Calculated properties

## amorphous Si₃N₄ functionalized with fluorine at 4.3 atoms/nm² and NH at 4.3 groups/nm², (dimethylamino)trimethylsilane adsorbed, supercell area of 1.16 nm²
transition-state theory on HSE06-D3(BJ)//r²SCAN+rVV10 results
remark: not checked against measurements; one patch of a glass that a learned potential made; the slab has a lower form
activation energy for molecular desorption from the Arrhenius equation at 250 °C: 0.74 eV
log10 k_des (k_des in s⁻¹) for desorption of the intact molecule at 150 °C: 9.3
log10 k_des (k_des in s⁻¹) for desorption of the intact molecule at 250 °C: 10.9
log10 k_des (k_des in s⁻¹) for desorption of the intact molecule at 350 °C: 12.1
log10 k_des (k_des in s⁻¹) for desorption of the intact molecule at 450 °C: 12.9

## gaseous TaCl4(OiPr)⁻, doublet, anion of: tetrachloro(isopropoxo)tantalum
ωB97X-D3(BJ) results
maximum Cl–Ta–O valence angle: 121 °

## isolated system of one neutral rhodium atom and one neutral antimony atom, lowest-energy electronic solution found
scalar-relativistic r²SCAN results
E(next) − E(lowest) for the electron configurations found at R = 1.6 Å: 0.38 eV
E(next) − E(lowest) for the electron configurations found at R = 1.8 Å: 0.48 eV
E(next) − E(lowest) for the electron configurations found at R = 2 Å: 0.30 eV
E(next) − E(lowest) for the electron configurations found at R = 2.2 Å: 0.02 eV

## the gas-phase dissociation SiH2(iBu)⁻ → SiH2⁻ + iBu
ωB97M-V//ωB97X-D3(BJ) results
remark: not checked against measurements
0 K dissociation energy: 2.86 eV

## Si₃N₄ on the polar planes of GaN, Ga atom (bonded to 3 N at 1.94 to 2.09 Å and 1 Ga at 2.67 Å; 1.8 Å from the defect's centre; 0.7 Å into the GaN from the interface at the Ga face (0001) of GaN) at an N vacancy (charge -1; 1.4 Å into the GaN from the interface at the Ga face (0001) of GaN) in a stack
HSE06 ΔSCF results
remark: atoms' shifts narrowly missed their lab check; one small model of the interface
Ga 2p binding energy shift referenced to the average in the interior of defect-free GaN: -0.83 eV

## polar orthorhombic (Pca21) Hf0.25Zr0.75O2 with uncompensated vacancies on 6.25% of the O sites, stress-free, one quasi-random Zr24Hf8O60 cell, uniform polarization reversal with oxygen crossing the cation planes, through Pbcm
LDA results
remark: the same calculation in r2SCAN+rVV10 missed its lab check; real films switch at far lower fields
intrinsic Ec from the steepest slope of the path (forward): 11.7 MV/cm
intrinsic switching field from the maximum slope of the energy path, backward: 10.7 MV/cm

## tantalum mononitride (TaN) (P6̄m2, #187), free-standing 1.17 nm thick (11-20) film, d = 8 ML, current parallel to [0001], T = 300 K
r2SCAN results
remark: not checked against measurements; magnetic here, unlike the bulk, perhaps spuriously; functionals differ widely on its moments; another spin state competes
conductance per unit width in the ballistic limit (Fermi energy shifted by -0.2 eV): 5.12 G₀/nm
conductance per unit width in the ballistic limit (Fermi energy shifted by -0.1 eV): 5.65 G₀/nm
conductance per unit width in the ballistic limit (Fermi energy shifted by +0.1 eV): 5.80 G₀/nm
conductance per unit width in the ballistic limit (Fermi energy shifted by +0.2 eV): 4.86 G₀/nm

## single yttrium adatom on suspended monolayer HfSe₂ (1T polytype) without defects, adsorption minimum, periodically repeated 48-atom sheet
HSE06+rVV10 on r²SCAN+rVV10 geometries results
remark: the spin state depends on the k-mesh
HOMO energy relative to the vacuum level on the atom's side: -4.16 eV
E_LUMO vs. vacuum level on the side with the atom: -3.77 eV

## fluorite cerium(IV) oxide, Cl interstitial (Clᵢ)
HSE06 results
remark: a lower state may be missing; a further charge may be stable; this method missed its lab check
maximum stable charge state: 5 e
lower limit of the stable charge states: -1 e

## gaseous CoCl(tmeda), name: chloro(tetramethylethylenediamine)cobalt
PBE0-D3(BJ)//ωB97X-D3(BJ) results
remark: not checked against measurements
ionisation energy (vertical): 5.52 eV
adiabatic ionization potential: 5.35 eV

## zincblende Ge₀.₅Si₀.₅, substitutional La impurity at the Ge site (La_Ge), ordered supercell, defect charge -1, La displaced from the lattice site, akin to a vacancy–interstitial complex
PBEsol (partly with r²SCAN force constants) + T-matrix results
remark: not checked against measurements; from a small supercell, whose images affect the defect strongly; the real, disordered material conducts heat much less well; rough, as an atom is too loosely held to be harmonic
phonon-scattering resonance frequency f_res: 0.77 THz

## Ga-Zn-O in the amorphous phase (Ga:Zn at. ratio 1:5), Zn atom (bonded to 4 O; 3.05 Å from the defect) at interstitial H (charge +1; as a hydroxyl; nearest metals Zn at 2.4 Å, Zn at 2.5 Å, Zn at 2.5 Å, Zn at 2.6 Å and Zn at 2.6 Å)
r2SCAN results
remark: not checked against measurements; a learned potential made the glass; without the cell's charged background, about 0.2 eV higher per unit of positive charge; with the core hole its sign may differ
initial-state contribution to the Zn 1s binding energy shift from the average over Zn atoms in the defect-free film: -0.29 eV
initial-state zinc 1s core-electron binding energy minus that of the same atom without the defect: 0.01 eV

## gas-phase abstraction Ru(cymene)(chd) + OH → Ru(cyclo[C(C(CH3)2)CHCHC(CH3)CHCH])(chd) + H2O, chd: 1,3-cyclohexadiene, cymene: p-cymene
r²SCAN-D4//ωB97X-D3(BJ) results
remark: the same calculation in ωB97M-V missed its lab check on activation energies
activation enthalpy ΔH‡ at 298 K for the doublet pathway from isolated reactants: -81.8 kJ/mol

## amorphous In-Ga-Zn oxide (In:Ga:Zn = 2:1:2), O atom (bonded to 4 In and 1 Zn; 3.76 Å from the defect) at an O vacancy holding one H (charge -1; as H on metal; the missing O was bonded to 2 Ga and 1 Zn; nearest metals Zn at 1.7 Å, Ga at 1.8 Å, Ga at 2.6 Å, Zn at 2.9 Å and In at 3.2 Å)
r2SCAN results
remark: such values missed their lab check; a learned potential made the glass; it may ionize in a larger cell; metals trap two of the electrons, and in HSE06 such forms are almost never as stable as charge +1; includes a lasting rearrangement of the glass
¹⁷O quadrupole coupling C_Q (eQV_zz/h): 1.54 MHz
quadrupolar asymmetry parameter ηQ: 0.65

## gaseous MoH(CO)2, name: dicarbonylhydridomolybdenum
PBE0-D3(BJ)//ωB97X-D3(BJ) results
remark: not checked against measurements; a ground state's spin is unsure
adiabatic ionization potential: 7.51 eV
adiabatic electron affinity Eea: 1.62 eV
vertical detachment energy of the anion: 2.63 eV

## isolated system of one neutral molybdenum atom and one neutral ruthenium atom, stationary Ru atom bombarded by Mo at the stated lab energy, classical treatment, repulsive wall only, lowest state found
scalar-relativistic r²SCAN results
remark: not checked against measurements
Sn(E = 195 eV): 427 eV Å²
Sn(E = 585 eV): 869 eV Å²
Sn(E = 1949 eV): 1720 eV Å²
Sn(E = 5848 eV): 2750 eV Å²

## Cu at the coincidence interface of Al(111) with Al2-terminated α-Al2O3(0001), substitutional at the most loosely packed Al site, 0.83 nm² per solute, 3:1 supercell matching, rotation 30°, in-plane strain in Al₂O₃ of 2.8% and 2.8%
r2SCAN results
remark: not checked against measurements; an idealized interface, with no sites tried inside the Al2O3; the interface's composition is only metastable
E_seg vs. substitutional solute in bulk Al (E_seg < 0: segregation favored): -0.09 eV

## second transition state of Ge-Si bond rupture in the wet etching of SiGe by aqueous OH⁻ (cluster model Ge(OH)₂F-SiH₃), 3 further explicit waters, etchant at 1 mol/L, associative path; at this point: Ge-Si breaks and H transfer
B3LYP-D4/C-PCM results
length of the Ge–Si bond to the leaving group: 3.495 angstrom
magnitude of the imaginary vibrational frequency: 70 cm-1

## gaseous Os(acac)3, from the crystal with space group P21/c, 4 formula units per primitive cell, hypothetical packing copied from the Ru analogue, an ordered model of a disordered crystal
r²SCAN on geometries relaxed in each spin results
energy of the S = 3/2 state relative to the S = 1/2 state: 152 kJ/mol

## zincblende carborundum, substitutional Ir impurity at the C site (Ir_C), defect charge +1, carrier-phonon scattering not included
PBEsol (partly with r²SCAN force constants) + T-matrix and Boltzmann transport results
remark: the same calculation in r2SCAN missed its lab check on dopants that give free carriers; the defect's scattering is probably a little low; from a small supercell, whose images affect the defect strongly
kL (300 K, defect conc. 1e17 cm⁻³): 480 W/m·K
lattice thermal conductivity at 300 K for a defect concentration of 1 × 10¹⁸ cm⁻³: 462 W/m·K
κ_lat(300 K) at a defect concentration of 1×10¹⁹ cm⁻³: 367 W/m·K
lattice contribution to the thermal conductivity at 300 K with 1 × 10²⁰ defects per cm³: 157 W/m·K

## Ni2B (I4/mcm)
r2SCAN results
a: 4.9272 angstrom
length of lattice vector c: 4.2122 angstrom
observed: a = 4.991, c = 4.247 Å (XRD)

## parallel bilayer of H-MoTe2 in AbA AbA stacking, vertical pressure Pz = 8 GPa, site labels in bottom-up order, uppercase anions
optB86b-vdW results
remark: not checked against measurements; sensitive to the choice of valence shells
relative enthalpy ΔH with respect to AbA BcB stacking: 460.41 meV per unit cell
vdW gap d_vdW (atomic plane to atomic plane): 3.538 angstrom

## Si (Fd-3m) with In on 1.56% of the Si sites (7.7×10²⁰ cm⁻³), periodic array of neutral dopants, at the undoped r2SCAN lattice, no spin-orbit coupling
LAK on r²SCAN geometries results
remark: not checked against measurements
E_VBM − EF: 0.219 eV
depth of EF below the CB edge: 1.186 eV

## the reaction CH3NC* → CH2NC* + H* on Ru/Si-terminated CsCl-type RuSi(110)
optB88-vdW//rev-vdW-DF2 results
remark: the same calculation in rev-vdW-DF2 missed its lab check
reaction barrier measured from the adsorbed reactant: 1.42 eV

## gas-phase dissociative electron attachment e⁻ + SiF3(OMe) → SiF2(OMe) + F⁻
r²SCAN-D4//ωB97X-D3(BJ) results
remark: not checked against measurements
thermochemical threshold Eth(0 K): 3.57 eV

## InP (F-43m) with Si on 3.12% of the P sites (6.1×10²⁰ cm⁻³), periodic array of neutral dopants, at the undoped r2SCAN+rVV10 lattice, no spin-orbit coupling
r2SCAN results
remark: not checked against measurements
doping-induced shift of the lowest sublevel of the split valence band edge: -0.534 eV
spectral weight carried by the lowest component of the split valence band maximum: 10 %
doping-induced shift of the second-lowest sublevel of the split valence band edge: 0.142 eV
SW of the 2nd-lowest VBM sublevel: 89 %

## gas-phase reaction Sn(OMe)2 → Sn(OMe) + OMe
ωB97M(2)//PBE0-D3(BJ) results
remark: not checked against measurements
bond dissociation enthalpy (BDE) at 298 K: 346.4 kJ/mol

## non-crystalline InGaZnO₄ formed by cooling at 3 kelvin per picosecond, O atom (bonded to 2 Ga and 1 Zn at 1.83 to 2.00 Å), sample 1, generated by quenching, no defect introduced
r2SCAN results
remark: such values missed their lab check; a learned potential made the glass
¹⁷O quadrupole coupling C_Q (eQV_zz/h): 5.13 MHz
quadrupolar asymmetry parameter ηQ: 0.32

## NF₃ on the bare cobalt (0001) surface, molecularly adsorbed at 1.19 per nm²
r²SCAN+rVV10 results
remark: this method missed its lab check; at best metastable, as a reacted form is lower in r2SCAN+rVV10
electronic adsorption energy ΔE_ads, exothermic negative: -0.41 eV

## dissociative electron attachment to gas-phase GaClBr₂ yielding GaClBr⁻ + Br
PBE0-D3(BJ)//ωB97X-D3(BJ) results
remark: not checked against measurements
thermochemical threshold Eth(0 K): 0.47 eV

## dried amorphous SiO₂ with strained, exposed Si sites and 1.4 free OH/nm², band of the O-H stretch of OH bonded to Si (one mode per cell) at the reacting site before the step O-H* + HfCl4 → O-HfCl3* + HCl, simulation cell of 1.5 nm²
PBEsol results
remark: such values missed their lab check in r2SCAN+rVV10; one small patch, and a learned potential made the glass
ν̃_harm: 3744 cm-1

## LiNbO3-type lithium metatantalate, Zn interstitial (Znᵢ)
r²SCAN with HSE06 band edges results
remark: a lower state may be missing; the guest may have taken a host atom's site; a further charge may be stable
maximum stable charge state: 2 e